Simulation summary

Crystal; Space group; System; Functional; Result; measured
hexagonal Br3La(0001) slab; -; 11.1 Å film; HSE06; theoretical electronic band gap 4.53 eV; bulk Br3La (P63/m): optical gap 5.4 eV (10 K, synchrotron luminescence excitation spectra)
As2Np; P4/nmm; neutral missing Np atom, 24-atom cell; HISS; "density of states N(E) averaged over approximately E_F ± 0.4 eV 0.389 states/eV per atom; electron spin polarization in an energy window around E_F 3.30 %; maximum site-projected spin moment 2.931 μ_B"; -